Calculated properties

- W8Ta (110) (I4/mmm): r2SCAN+rVV10 surface energy σ 3.82 J/m^2
- VSr3O5F (Cm), without spin polarization: DFT (r2SCAN) D_calc 4.16 g/cm3, E_coh 5.75 eV per atom
- orthorhombic ZnSiN2 (Pna2_1): DD-RSH-CAM with spin-orbit coupling offset of the lowest direct gap above the band gap calculated with DD-RSH-CAM 0.37 eV
- ordered CdSe0.2S0.8 (I-4), temperature: 300: derived from AMSET without the carriers' screening of phonons (r2SCAN's bands fitted to HSE06's, with spin-orbit coupling), and from the phonons' Boltzmann equation (r2SCAN+rVV10) peak p-type ZT at 600 K with the lattice thermal conductivity scaled from 300 K 0.185
- La4Te3 (I-43d): DFT (r2SCAN) total magnetic moment per atom 0.00 Bohr magnetons per atom
- Mg2CaSb2 (P-3m1): DFT (r2SCAN) cell volume per atom 28.5 Å³ per atom [experimental value: volume 28.51 Å³/atom (diffraction)]
- CuNa2As (Cmcm): DD-r2SCANH with spin-orbit coupling theoretical band-gap energy 1.39 eV
- Cu4ZrSi2 (P4_2/mnm): revTPSS formation energy from the elements -0.44 eV per atom
- BiSbSeBr (R-3m), temperature: 300: Boltzmann equation in the hybrid HSE06+D3 (remark: without scattering by electrons, k-mesh untested) orientation-averaged phonon thermal conductivity at 300 K calculated with the HSE06 hybrid functional 2.52 W/(m K), lowest principal lattice thermal conductivity (LTC) at 300 K from an HSE06 phonon BTE calculation 0.66 W/(m K), HSE06 Boltzmann-transport lattice thermal conductivity anisotropy (highest/lowest direction) at 300 K 5.25
- Ag2ZnSnS4 (I-42m), (001) surface: r2SCAN+rVV10 surface energy σ 0.51 J/m^2
- Ga2Cu2TeSe3 (C2): hybrid DFT (HSE06) total magnetic moment per atom 0.00 Bohr magnetons per atom
- NbBiO4 (P-1): hybrid DFT (HSE06) theoretical band-gap energy 3.83 eV [experimental value: band gap 3.36 eV (powder, diffuse reflectance)]
- Sn3PtSr (I4mm), wavelength: 827, thickness: 10: r2SCAN, for the best-conducting or the mean polarisation (remark: above a zero of ε1 at 1.79 eV that is too damped to count) energy ħω_pl of the lowest plasma resonance (highest-conductivity or mean polarisation) 12.31 eV
- monoclinic Dy2O3 (C2/m): hybrid DFT (HSE06) (remark: 4f levels left out) theoretical minimum direct energy gap 5.76 eV [experimental value: Dy2O3 (Ia-3): band gap 4.9 eV]
- Pb4Pt4K3 (I-43m): DFT (r2SCAN) total magnetic moment per atom 0.00 Bohr magnetons per atom
- VMn5O8 (P-1): r2SCAN+U (remark: the magnetic order is undecided) largest site-resolved magnetic moment 4.22 Bohr magnetons, μ_0M_s 0.29 T, energy of the lowest non-ferromagnetic order relative to the ferromagnetic state -35 meV per magnetic atom
- Y3O (R-3c): r2SCAN+rVV10 total magnetic moment per atom 0.00 Bohr magnetons per atom
- Cr3SiB4 (Pmmm): DFT (r2SCAN) ratio of the second-largest to the largest principal plasma energy 0.76, solar-weighted absorptance of a planar surface 45 %, daylight transmittance at a film thickness of 10 nm 18 %, −ε_1/ε_2 at 633 nm 0.00, 633 nm reflectivity 54 %, difference in reflectivity between polarization directions at a wavelength of 633 nm 5 points
- Ga2Zn3CdAg2S8 (P1): r2SCAN+rVV10 formation energy from the elements -0.77 eV per atom
- InMgCuTe3 (Cm): hybrid DFT (HSE06) theoretical minimum direct energy gap 1.42 eV, theoretical band gap including spin-orbit coupling 1.23 eV
- Cu3IrMg2 (01-12) (R-3m): DFT (r2SCAN) work function 4.07 eV
- Zn2BeO3 (Cmc21), (100) surface: r2SCAN+rVV10 surface energy σ 1.46 J/m^2
- Cu3Ba3Si2 (R-3m): DFT (PBEsol) line resistivity at 8 nm linewidth and 300 K (square cross-section) 82.7 uOhm cm
- Sn2CuAs3 (Cc): DFT (r2SCAN) G-modulus 33 GPa, elastic modulus 83 GPa